DFT results

* InY4Ga3 (space group P4/mmm): PBEsol (remark: without LO-TO splitting) maximum zone-center phonon frequency (no LO-TO splitting) 208 cm^-1
* AgCl$_{6}$Cs$_{2}$Rh (space group P$\bar{3}$m1): LDA direction-averaged optical dielectric constant 3.443, static refractive index n(0) averaged over directions 1.855
* Ca2LaNbO6 (space group R3), -2% biaxial strain in the (0001) plane: LDA theoretical E$_{g}$ (direct) 3.859 eV
* CdY (space group R$\bar{3}$m): PBEsol volume per atom 25.1 A^3/atom [expt.: CdY (Pm-3m): volume 25.72 Å³/atom (diffraction)]
* Cd5Se3Te2 (space group R3m), +1.5% uniaxial strain along [0001]: N12 volume per atom 31.1 A^3/atom
* AlIn$_{2}$N$_{3}$ (space group Imm2): LDA volume per atom 13.4 A^3/atom
* Sn3STe3Se2 (space group P1): rVV10 theoretical E$_{gap}$ 0.00 eV
* Pt$_{2}$Se$_{3}$Te$_{3}$Ti (space group P3m1): rVV10 C$_{33}$ 44.89 GPa, C$_{44}$ 21.73 GPa, isotropic Poisson ratio (VRH) 0.267
* Fe$_{3}$NiTi$_{8}$ (space group P422), cell parameters taken from Zr$_{8}$Fe$_{3}$Ni: mBEEF DOS near E$_{F}$ (about ±0.4 eV) 1.296 states/eV per atom
* RuScZn$_{2}$ (space group I4/mmm): PET-OMAD-S (machine-learned potential) Hill-averaged shear modulus G$_{H}$ 51.67 GPa, Hill Young's modulus E$_{H}$ 137.1 GPa, C$_{11}$ 170.7 GPa, C$_{12}$ 125.3 GPa, C$_{13}$ 103.3 GPa, C$_{33}$ 182.8 GPa
* YGaGe2 (space group P4/mmm): PBEsol (remark: without LO-TO splitting) maximum zone-center phonon frequency (no LO-TO splitting) 210 cm^-1
* Li$_{2}$N$_{2}$Ti (space group P$\bar{3}$m1): r²SCAN+D3(BJ)-ATM (remark: doubtful) direction-averaged optical dielectric constant 8.818, static refractive index n(0) averaged over directions 2.970